First-principles data

SSn in Pnma / DFT (PBEsol) / cell length a 11.12 Å / length of lattice vector b 3.991 Å / length of lattice vector c 4.220 Å / D_calc 5.349 g/cm3 / average nearest-neighbor distance 2.634 Å / minimum atomic pair distance r_min 2.634 Å; vs experimental value: a = 11.19, b = 3.98, c = 4.33 Å (295 K, synchrotron powder XRD, on the paper's own axes), density = 5.27 g/cm³
Sn2Ge3SeTe4 in Cm, (010) surface, 6.3 Å film / DFT (r2SCAN) (remark: doubtful: the k-mesh, or the interpolation on it, may be too coarse) / calculated lowest direct bandgap 0.558 eV
sylvite (ClK) / DFT (PBE) / volume 32.0 Å³ per atom; vs experimental value: volume = 30.94 Å³/atom (diffraction)
Ge2SSe in P2_1/m / vdW-DF-cx / reciprocal of the direction-averaged inverse hole effective mass 0.407 m₀
HMoV in Cm / AM05 / density of electronic states g(E) within roughly 0.2 eV on either side of the Fermi level 0.389 states/eV per atom / average electron speed at the Fermi level 5.507 10⁵ m/s / G_H 93.22 GPa / Young's modulus (Voigt–Reuss–Hill average) 247.5 GPa / Poisson's ratio ν_H in the Hill approximation 0.327 / aggregate compressional wave velocity V_P 6.750 km/s
MoRu6W in P-6m2, neutral W_Ru (site 1 of 2), supercell of 24 atoms / DFT (PBEsol) / density of electronic states g(E) within roughly 0.4 eV on either side of the Fermi level 0.909 states/eV per atom
Cd2MgO3 in P3m1, (11-20)-oriented surface, slab thickness = 5.1 Å / DFT (PBEsol) / average nearest-neighbor distance 2.010 Å / slab thickness between the outermost nuclei 3.707 Å / minimum atomic pair distance r_min 1.880 Å
zinc-blende ClCu / DFT (PBE) / cell length a 5.421 Å / D_calc 4.127 g/cm3 / average nearest-neighbor distance 2.348 Å / minimum atomic pair distance r_min 2.348 Å; vs experimental value: a = 5.417 Å (zincblende), density = 4.14 g/cm³ (cubic, 298 K)
MnSe5Zn4 in R3m, (11-20)-oriented surface, slab thickness = 4.1 Å / DFT (r2SCAN) / magnetic moment 0.50 μ_B/atom
CdOS5Zn5 in P3m1 / SevenNet-0 (machine-learned potential) / ΔE_f -0.80 eV atom⁻¹
AgSeTl in Pnma, As_Se, substitution level 1/8 / DFT (PBE) / cell length a 8.537 Å / length of lattice vector b 4.648 Å / length of lattice vector c 7.657 Å / ⟨d⟩ from the doped site to its 3 NNs 2.635 Å / ΔV_atom/V_atom -0.301 %
Ag4GdLi3 in Im-3m / DFT (PBEsol) (remark: doubtful: the cell and its end members may not have kept one structure) / enthalpy of mixing ΔH_mix from the Pm-3m end members GdAg and LiAg 124.2 meV/atom
O2Si in I-4, (110)-oriented surface, slab thickness = 18.8 Å / DFT-LDA (remark: doubtful: it includes the strain energy of another functional's geometry) / E_surf 1.80 J/m^2; vs experimental value: O2Si (amorphous): mean surface energy = 0.26 J/m² (siloxane (Si-O-Si) surface)
CuSn5O6 in P4mm, Ga substituting for Sn (site 3 of 5), 20% Ga / rev-vdW-DF2 / density of electronic states g(E) within roughly 0.4 eV on either side of the Fermi level 0.131 states/eV per atom
Al3As2P in Imm2, neutral P_i, 54-atom supercell, referenced to the pure elements / DFT-LDA (remark: doubtful: it includes the strain energy of another functional's geometry) / energy of formation 3.01 eV
HfO4Ti in Pmc2_1, (110)-oriented surface, slab thickness = 7.1 Å / DFT (PBE) / IP 7.51 eV
wurtzite SiGe in P63mc, (10-10) surface, 13.5 Å film, hydrogen-capped / HSE06@PBE / IP 4.67 eV
CaSiTe3 in R3m, two-dimensional crystal, 2 layers thick / optB88-vdW / density of electronic states g(E) within roughly 0.2 eV on either side of the Fermi level 0.726 states/eV per atom
GeSn in R-3m, (11-20)-oriented surface, 4.4 Å thick hydrogen-passivated film / DFT (PBE) / electron affinity 3.61 eV
AlInO3 in R3c, (11-20)-oriented surface, slab thickness = 5.2 Å / DFT-LDA / electron affinity 5.37 eV
monoclinic Li2ZrO3 in C2/c, (010) surface, 13.6 Å film / BLYP / calculated band gap 2.86 eV; vs experimental value: bulk Li2ZrO3 (C2/c): smallest direct gap = 5.5 eV (powder, UV-vis diffuse reflectance)
CdZn3S2Se2 in Cm, neutral Se interstitial, under +2.4% of biaxial strain in the (11-20) plane (on the ordered crystal's own axes), 32-atom cell, from the pure elements / PET-OMAD-S+D3(BJ) (machine-learned potential) / energy of formation 1.44 eV
rutile O2Ti, (100)-oriented surface, slab thickness = 4.6 Å / optB86b-vdW / electron affinity 4.99 eV; vs experimental value: O2Ti (rutile, P42/mnm): electron affinity = 4 eV
MgCdGe2As4 in I-4 / PBE0 / calculated band gap 1.69 eV
In5P4As in Cm, S substituting for P (site 3 of 4), 1 in 12 / DFT (r2SCAN) / cell length a 7.342 Å / length of lattice vector b 4.233 Å / length of lattice vector c 17.25 Å / ⟨d⟩ from the doped site to its 4 NNs 2.658 Å / ΔV_atom/V_atom 1.140 %
GeSi2N4 in P21/m, (010) surface, 4.5 Å film / HSE06@PBE / IP 6.78 eV
AsGePZn in R3m / PET-OMat-S (machine-learned potential) / G_H 22.97 GPa / Young's modulus (Voigt–Reuss–Hill average) 61.05 GPa / elastic stiffness constant C11 91.18 GPa / elastic stiffness constant C12 57.82 GPa / elastic stiffness constant C13 31.79 GPa / elastic stiffness constant C33 110.9 GPa
Ca3CdO4 in P4/mmm / hybrid DFT (HSE06) / calculated band gap 3.28 eV
tetragonal C2Y in I4/mmm, Ca_Y, substitution level 1/8 / DFT (r2SCAN) / substitution energy 0.75 eV
Bi2O2S in I4/mmm, (100)-oriented surface, slab thickness = 3.8 Å / PBE+D3(BJ) / IP 4.94 eV
HfZr in P-6m2 / r2SCAN+rVV10 / calculated band gap 0.00 eV
GaIn3Te4 in Pm, two-dimensional crystal, thickness 1 layer / HSE06@PBE / calculated band gap 2.01 eV